First-principles data

* InGaO3 in Cm, -2.4% [010] uniaxial strain: HSE03 calculated band gap 2.6 eV [measured: unstrained InGaO3 (β-Ga2O3 type, C2/m): band gap 3.3 eV (approximate)]
* HfPtS4 in P2/m, -2.4% biaxial strain in the (100) plane: r²SCAN+rVV10 calculated band gap 0.8 eV
* Rb3TaO8 in I-42m: r2SCAN calculated band gap 3.8 eV
* ordered Ge0.3125Si0.6875 in Pm, (001) plane strained biaxially by +0.5%: GFN1-xTB (tight binding) calculated band gap 0.4 eV
* IrGa3 in P42/mnm: PBE calculated band gap 0.0 eV
* ordered In0.5Al0.5N in P3m1: PBEsol+D3(BJ) calculated band gap 1.0 eV [measured: In0.5Al0.5N (alloy, wurtzite, P63mc): optical gap 2.56 eV (film, sputtered on sapphire, degenerate n-type 10^20-10^21 cm-3, Burstein-Moss shifted)]
* ordered TiIn0.25Al0.75 in Cmmm: PBEsol calculated band gap 0.0 eV
* beta-Li3PO4 in Pmn21, +2.4% [001] uniaxial strain, lateral dimensions fixed: HSE06@PBE calculated band gap 7.6 eV [measured: unstrained Li3PO4 (Pnma): optical gap 8.37 eV (single crystal, 78 K, optical absorption edge at K = 100 cm-1)]
* Pb2ZrTiO6 in P4/mmm: HSE06 calculated band gap 2.9 eV
* Al2TaNbO8 in Cm, (001) plane strained biaxially by +3.6%: HSE06@PBE calculated band gap 5.6 eV
* TiMoAl4 in Amm2: LDA calculated band gap 0.0 eV
* Zn2TiSnO6 in R3, +1.5% [0001] uniaxial strain: r²SCAN0 calculated band gap 5.4 eV
* Ga3AlP4 in Pmm2, -3% uniaxial strain along [001]: PBE calculated band gap 1.3 eV
* Ga3AlN4 in Cm: GLLB-SC calculated band gap 3.9 eV [measured: Al0.25Ga0.75N (alloy, amorphous): optical gap 4.1 eV (film, from transmission cutoff near 300 nm, UV-visible transmission)]
* NiVO3 in Cmcm: vdW-DF calculated band gap 0.0 eV
* Pb3S2Se in I4/mmm, (001) plane strained biaxially by +0.5%: GLLB-SC calculated band gap 0.9 eV